Calculated properties

AlAu₂CuTe₄ (No. 42) | r2SCAN | cell parameter a 8.489 Å | lattice parameter b 8.505 Å | c lattice constant 12.66 Å | ρ_calc 7.229 g/cm3 | average distance from each atom to its closest neighbor 2.599 Å
CCa₂Ni₆Sn (No. 166) | vdW-DF3-opt2 | calculated band gap E_g 0.00 eV
weberite-type Gd₃NbO₇ (No. 20), under an applied pressure of 15 GPa | r2SCAN | magnetization M 1.91 Bohr magnetons per atom
PdCu2Sn4 (R-3m) | PBEsol | density of states within about 0.2 eV of the Fermi energy 0.367 states/eV per atom
Sc6PSb5 (C2/m) | PBEsol | formation energy -1.05 eV/atom
Sb2S2Se (R-3m) | HSE06+D3(BJ) | mean atomic volume 23.7 Å^3/atom
AgNi₂S₄V (No. 111) | rev-vdW-DF2+SOC | magnetization M 0.21 Bohr magnetons per atom
AlFeGe (No. 107) | RPA@PBEsol (remark: doubtful: it includes the strain energy of another functional's geometry) | formation energy -0.13 eV/atom
In₃Pd₂ (No. 164) | PBEsol | mean atomic volume 19.6 Å^3/atom
C₃S₈ (No. 2), under an applied pressure of 2 GPa | rVV10 | mean atomic volume 18.6 Å^3/atom; vs lab value: C3S8 (P-1) at ambient pressure: volume 20.98 Å³/atom (diffraction)
BaMnAs (P4/nmm), at 4.5 GPa | PBEsol | elastic constant C44 -0.69 GPa | maximum spin magnetic moment on a single atom 1.859 Bohr magnetons | polycrystalline shear modulus in the Voigt-Reuss-Hill approximation 14.21 GPa | Young's modulus E in the Hill approximation 38.08 GPa | Hill-averaged Poisson ratio 0.340
Bi₃SbSi₂Zn₂ (No. 5) | mTASK (remark: doubtful: the gap is so narrow that the bands may be crossed or inverted) | calculated minimum direct band gap 0.072 eV
AtBr₂Cl (No. 36) | PET-MAD-S 1.6+D3(BJ) (machine-learned potential) | formation energy -0.41 eV/atom
Y2PdAg (Fm-3m) | AM05 | mean atomic volume 21.9 Å^3/atom
Ge₃MnS₄ (No. 47) | MACE-MPA-0 (machine-learned potential) (remark: not the ground state) | formation energy -0.28 eV/atom
CuGa4MnSe8 (R3m), +1.5% biaxial strain in the (0001) plane | r2SCAN | calculated band gap E_g 0.00 eV